rev-vdW-DF2 run on GaAs (space group P-3m1), neutral As vacancy, 36-atom cell, As-rich (remark: doubtful: it includes the strain energy of another functional's geometry) finished: ΔE_f = 0.2 eV
rev-vdW-DF2 run on Zn₃In₂S₆ (space group P3m1, No. 156), substitutional Li on the Zn site (Li_Zn) (site 3 of 3), on 1 of 9 sublattice sites (remark: doubtful) finished: theoretical widest DOS gap near the Fermi level E_F = 0.722 eV; vs experimental value: undoped Zn3In2S6 (P3m1): band gap 2.74 eV (powder, diffuse reflectance)
DFT (r2SCAN) run on ZrN (space group P63/mmc), (10-10) surface, 5.5 Å film finished: vacuum work function = 3.9 eV; vs experimental value: ZrN (Fm-3m): work function 3.9 eV
r²SCAN+rVV10 run on SnPtSe₄ (space group P2/m, No. 10), ultrathin sheet, 1 layer thick finished: cleavage energy = 0.3 J/m2
MACE-MPA-0+D3(BJ) (machine-learned potential) run on ordered Sb₂Se₁.₅Te₁.₅ (space group P-1, No. 2), ultrathin sheet, 1 layer thick finished: heat of formation = -0.1 eV per atom
DFT (PBEsol) run on In₂AlSb₃ (space group P3m1, No. 156) (remark: doubtful: the gap is so narrow that the bands may be crossed or inverted) finished: theoretical bandgap = 0.1 eV
DFT (PBEsol) run on KAuC₂N₂ (space group R-3, No. 148), substitutional Sr on the K site (Sr_K) (site 1 of 2), on 1 of 6 sublattice sites (remark: doubtful: the moment doesn't fit the electron count, so bands are partly filled on this k-mesh) finished: M_tot per cell = 0.535 μ_B, largest single-site spin moment (m_max) = 0.034 μ_B
DFT (PBE) run on Ruddlesden–Popper Sr₃Ir₂O₇ (space group Ccce, No. 68), neutral vacant Ir site (Va_Ir), supercell of 48 atoms (remark: doubtful) finished: average DOS within approximately ±0.4 eV of the Fermi level = 0.616 states/eV per atom
DFT (LDA) run on wurtzite ZnO (space group P63mc), (10-10) surface, 11.2 Å film (remark: doubtful: it includes the strain energy of another functional's geometry) finished: E_surf = 1.3 J/m2
DFT (r2SCAN) run on Co₃Ni₂Si₁₀ (space group C2/m, No. 12), neutral vacant Si site (Va_Si) (site 1 of 5), supercell of 45 atoms finished: average outward breathing displacement of the defect's nearest neighbours = -0.121 Å, maximum displacement of a host atom from its unrelaxed position = 0.125 Å
PBEsol+U run on (010) lithium metatitanate surface (space group Immm, No. 71), 7.9-Å-thick slab finished: electron affinity = 2.5 eV
DFT (PBEsol) run on C14 zirconium dialuminide (space group P6₃/mmc, No. 194), neutral vacant Al site (Va_Al) (site 2 of 2), supercell of 36 atoms finished: average DOS within approximately ±0.4 eV of the Fermi level = 0.509 states/eV per atom
DFT (PBEsol) run on Fe₂CoMn₂ (space group I4mm, No. 107) finished: lattice constant a = 2.773 Å, lattice parameter c = 14.18 Å
PBE+D3(BJ) run on WMo2VS8 (space group Cm) finished: average distance from S to its 3 nearest neighbors = 2.384 Å
r²SCAN+SOC run on Ti₂MoSi₆ (space group C222, No. 21), substitutional vanadium on the Mo site, on 1 of 4 sublattice sites finished: average DOS within approximately ±0.4 eV of the Fermi level = 0.297 states/eV per atom
DFT (PBEsol) run on TiTaAlC (space group P-3m1, No. 164), substitutional Nb on the Ti site (Nb_Ti), x_Nb = 12.5% finished: average DOS within approximately ±0.4 eV of the Fermi level = 0.323 states/eV per atom
PBE+D3(BJ) run on bismuth tellurium iodide, substitutional Si on the Bi site (Si_Bi) in a sheet, +0.75% in-plane biaxial strain, 25% Si doping (remark: doubtful) finished: electron affinity = 4.9 eV
DFT (PBE) run on Mg₃PAs (space group Cmme, No. 67) finished: heat of formation = -0.4 eV per atom
PBE+rVV10L run on (010) orthorhombic nickel monogermanide surface, 3.5-Å-thick slab finished: vacuum work function = 4.9 eV
PW91 run on (001) NiCu₂ surface (space group Immm, No. 71), 11.2-Å-thick slab (remark: doubtful: it includes the strain energy of another functional's geometry) finished: E_surf = 1.6 J/m2
DFT (PBEsol) run on rhombohedral Sb (space group R-3m), (0001) surface, 14.7 Å film finished: vacuum work function = 4.3 eV; vs experimental value: Sb (R-3m): work function 4.55 eV (polycrystal, preferred literature value)
MS2 run on ordered Zr₀.₅Ti₀.₅O₂ (space group I-4m2, No. 119) finished: theoretical bandgap = 2.6 eV; vs experimental value: Zr0.5Ti0.5O2 (alloy, Pbcn): band gap 3.65 eV (diffuse reflectance at room temperature)
DFT (PBE) run on manganese monogermanide (space group P2₁3, No. 198) finished: theoretical bandgap = 0.0 eV; vs experimental value: band gap 0 eV (a metal, no gap)
vdW-DF-C09 run on ordered Hf₀.₅Zr₀.₅Cl₄ (space group P2, No. 3) (remark: doubtful: it includes the strain energy of another functional's geometry) finished: heat of formation = -2.1 eV per atom
SevenNet-l3i5 (machine-learned potential) run on ordered MoSeTe₀.₅S₀.₅, ultrathin sheet finished: heat of formation = -0.6 eV per atom
vdW-DF-cx run on famatinite Cu₃SbS₄, substitutional Zn on the Cu site (Zn_Cu) (site 2 of 2), x_Zn = 16.7% finished: average DOS within approximately ±0.4 eV of the Fermi level = 0.343 states/eV per atom
revTPSS run on Sn₂GeCSi₄O₁₆ (space group C2, No. 5) finished: m_e* = 0.68 m0
MACE-MPA-0 (machine-learned potential) run on Ta₃Ge₅Si (space group C2, No. 5), substitutional Zr on the Ta site (Zr_Ta) (next to 7 Ge and 3 Si), on 1 of 9 sublattice sites finished: substitutional energy = -0.7 eV
DFT (PBEsol) run on (001) hafnium dioxide surface (space group Pbca, No. 61), 15.1-Å-thick slab finished: ionization potential = 7.2 eV
PBE+D3(BJ) run on CdSnTe₃ (space group R3m, No. 160) finished: average DOS within approximately ±0.2 eV of the Fermi level = 0.555 states/eV per atom
rev-vdW-DF2 run on InAlPAs (space group P3m1), (11-20) surface, 4.1 Å film finished: ionization potential = 5.7 eV
DFT (PBE) run on Mn2CoAl (space group F-43m), neutral Al-on-Co antisite, 32-atom cell, from the pure elements (remark: doubtful: it includes the strain energy of another functional's geometry) finished: ΔE_f = 0.3 eV